Computed values

triclinic Na4MoN2S2 in P-1; PBEsol; volume 20.1 Å3/atom
Ca2Zn3In in Cm; PBEsol; volume 21.6 Å3/atom
anti-K2NiF4-type K4OBr2; PBEsol; volume 30.7 Å3/atom; vs experimental value: volume 31.25 Å³/atom (diffraction)
cubic CaWF6 in Fm-3m; PET-MAD-S 1.6 (machine-learned potential); volume 18.9 Å3/atom